{"compound": "W2Mo2S3Se5", "space_group": "Cm", "system": "biaxial ε∥ = +2%, (100) plane", "method": "PET-OMat-S+D3(BJ) (machine-learned potential)", "cell volume per atom [Å3/atom]": 19.5}
{"compound": "chalcopyrite silver aluminum diselenide", "system": "biaxial ε∥ = -1.5%, (110) plane", "method": "DFT-PBE", "cell volume per atom [Å3/atom]": 24.9, "lab value": "unstrained AgAlSe2 (I-42d): volume = 23.83 Å³/atom (diffraction)"}
{"compound": "GeSc2Se2Te2", "space_group": "I-4m2", "system": "+0.75% uniaxial strain along [100]", "method": "DFT (r2SCAN)", "cell volume per atom [Å3/atom]": 26.8}
{"compound": "Mg2Cd6S3Se5", "space_group": "Cm", "system": "+1% biaxial strain in the (001) plane", "method": "DFT (r2SCAN)", "cell volume per atom [Å3/atom]": 27.1}
{"compound": "tin hafnium germanide (SnHf3Ge4)", "space_group": "P-43m", "method": "DFT (r2SCAN)", "cell volume per atom [Å3/atom]": 28.6}
{"compound": "hexagonal lithium zinc antimonide", "method": "DFT-PBEsol", "cell volume per atom [Å3/atom]": 19.8}
{"compound": "neodymium iron silicide (NdFeSi)", "space_group": "P4/nmm", "system": "biaxial ε∥ = -1.5%, (001) plane", "method": "MACE-MPA-0 (machine-learned potential)", "cell volume per atom [Å3/atom]": 19.1}
{"compound": "HfSn2GeO8", "space_group": "Pmmm", "system": "biaxial ε∥ = -1.6%, (100) plane", "method": "DFT-PBEsol", "cell volume per atom [Å3/atom]": 11.4}
{"compound": "hafnium rhodium germanide (HfRhGe)", "space_group": "P-62m", "method": "DFT-PBEsol", "cell volume per atom [Å3/atom]": 16.1}
{"compound": "GeSi2", "space_group": "P-3m1", "system": "+2.4% biaxial strain in the (0001) plane", "method": "GFN1-xTB (tight binding)", "cell volume per atom [Å3/atom]": 23.5}
{"compound": "magnesium zinc oxide (MgZnO2)", "space_group": "P3m1", "method": "r2SCAN+D4", "cell volume per atom [Å3/atom]": 9.4}
{"compound": "Ga8SeS7", "space_group": "P3m1", "method": "PBE+D3(BJ)", "cell volume per atom [Å3/atom]": 21.8}
{"compound": "YAuO2", "space_group": "P63/mmc", "system": "+3% biaxial strain in the (0001) plane", "method": "DFT-PBE", "cell volume per atom [Å3/atom]": 17.5}
{"compound": "Cr2Cu2C", "space_group": "P4/mmm", "method": "DFT-PBE", "remark": "not the ground state; doubtful", "cell volume per atom [Å3/atom]": 12.0}
{"compound": "TiSi2O6", "space_group": "C222", "system": "+2% biaxial strain in the (001) plane", "method": "CHGNet 0.3.0 (machine-learned potential)", "cell volume per atom [Å3/atom]": 16.3}
{"compound": "niobium metal", "space_group": "Im-3m", "method": "PET-OMat-S (machine-learned potential)", "cell volume per atom [Å3/atom]": 18.3, "lab value": "volume = 17.98 Å³/atom (diffraction)"}
{"compound": "potassium lanthanum titanium oxide (KLaTi2O6)", "space_group": "P4/mmm", "system": "space group Cm before optimization", "method": "MACE-MPA-0 (machine-learned potential)", "cell volume per atom [Å3/atom]": 12.2}
{"compound": "HfO2", "space_group": "P42/nmc", "system": "-2.4% uniaxial strain along [001]", "method": "AM05", "cell volume per atom [Å3/atom]": 10.7, "lab value": "unstrained HfO2 (P21/c): volume = 11.53 Å³/atom (diffraction)"}
{"compound": "Mg3Zn4S3Se4", "space_group": "Imm2", "system": "-3% biaxial strain in the (001) plane", "method": "DFT-PBEsol", "cell volume per atom [Å3/atom]": 21.9}
{"compound": "intermetallic Ta6GaPb", "space_group": "Pm-3", "method": "MACE-MPA-0 (machine-learned potential)", "cell volume per atom [Å3/atom]": 17.9}
{"compound": "SnSi2O6", "space_group": "C222", "system": "biaxial ε∥ = -0.8%, (001) plane", "method": "DFT-PBEsol", "cell volume per atom [Å3/atom]": 16.2}
{"compound": "β-germanium(IV) nitride", "system": "biaxial ε∥ = -1.5%, (0001) plane", "method": "DFT-PBEsol", "cell volume per atom [Å3/atom]": 12.1}
{"compound": "wurtzite gallium(III) arsenide", "space_group": "P6_3mc", "method": "PW91", "cell volume per atom [Å3/atom]": 23.7, "lab value": "GaAs (F-43m): volume = 22.59 Å³/atom (diffraction)"}
{"compound": "platinum palladium silicide (PtPdSi)", "space_group": "F-43m", "system": "biaxial ε∥ = -1.5%, (001) plane", "method": "DFT-PBE", "cell volume per atom [Å3/atom]": 15.7}
{"compound": "SnSi5Ge6", "space_group": "P3m1", "system": "biaxial ε∥ = +3%, (0001) plane", "method": "DFT-PBEsol", "cell volume per atom [Å3/atom]": 23.5}
{"compound": "iodine(III) fluoride", "space_group": "Cmc2_1", "method": "DFT (LDA)", "remark": "doubtful", "cell volume per atom [Å3/atom]": 15.6}
{"compound": "spinel CuRh2Se4", "system": "biaxial ε∥ = -1.6%, (001) plane", "method": "DFT (r2SCAN)", "cell volume per atom [Å3/atom]": 19.3}
{"compound": "tantalum monoarsenide", "space_group": "F-43m", "method": "DFT-PBE", "cell volume per atom [Å3/atom]": 24.5}
{"compound": "Sc2BC2", "space_group": "I4/mmm", "method": "WC", "cell volume per atom [Å3/atom]": 11.6}
{"compound": "molybdenum palladium germanide (MoPdGe)", "space_group": "P4/nmm", "method": "WC", "cell volume per atom [Å3/atom]": 15.6}
{"compound": "TiTaGe2Si2", "space_group": "F222", "system": "biaxial ε∥ = +0.8%, (001) plane", "method": "MACE-MPA-0 (machine-learned potential)", "cell volume per atom [Å3/atom]": 15.4}
{"compound": "GeSiO4", "space_group": "P63", "system": "at 6 GPa", "method": "PET-OMat-S (machine-learned potential)", "cell volume per atom [Å3/atom]": 15.1}